DFT results

[DFT (PBE)] intermetallic MnFePtNi in Pmmm: volume per atom = 13.1 Å^3/atom
[DFT (PBEsol)] GaSc5N6 in Amm2, -1% biaxial strain in the (001) plane: volume per atom = 12.7 Å^3/atom
[HSE06@PBE] SnGeS2Se2, sheet, +2% uniaxial strain along a shortest lattice vector: VBM depth below vacuum = 6.51 eV
[DFT (PBEsol)] Sn2MgIn in Fm-3m: calculated bandgap = 0.00 eV
[r2SCAN meta-GGA] Al6AsSb5 in Cm: ⟨dNN⟩ (Al site, 4-fold coordination) = 2.642 Å
[PBE+D3(BJ)] In4Te2SeS in P3m1, +1.5% biaxial strain in the (0001) plane: unit-cell edge length a = 4.194 Å, lattice constant c = 16.62 Å, calculated density = 5.413 g/cc, mean nearest-neighbor separation = 2.729 Å, minimum first-shell coordination distance d_min of Se = 2.693 Å, maximum first-shell bond length around selenium = 2.693 Å
[PBE+rVV10L] Ge, at 1.5 GPa: volume per atom = 23.4 Å^3/atom [expt.: Ge (Fd-3m) at ambient pressure: volume = 22.63 Å³/atom (diffraction)]
[MACE-MPA-0 (machine-learned potential)] intermetallic RuMo₂ in I4/mmm: volume per atom = 15.2 Å^3/atom
[PBE+D3(BJ)] WMo₃S₃Se₅ in P3m1, +0.8% biaxial strain in the (0001) plane: electron effective mass = 0.68 mₑ
[rev-vdW-DF2] WMo₃Se₂Te₆ in Pm, -0.5% biaxial strain in the (001) plane: unit-cell edge length a = 5.985 Å, lattice parameter b = 3.460 Å, lattice constant c = 13.92 Å, calculated density = 8.035 g/cc, mean nearest-neighbor separation = 2.636 Å, minimum first-shell coordination distance d_min of Se = 2.541 Å
[PET-OMAD-S (machine-learned potential)] HgAg3 in Pm-3m, on the lattice of HgTi3: B0 = 124 GPa
[PET-MAD-S 1.6 (machine-learned potential)] MgZnSe2 in P-4m2, +1% biaxial strain in the (100) plane, other dimensions held: lowest ω_opt(Γ) (< 0 if imaginary) = 80.37 1/cm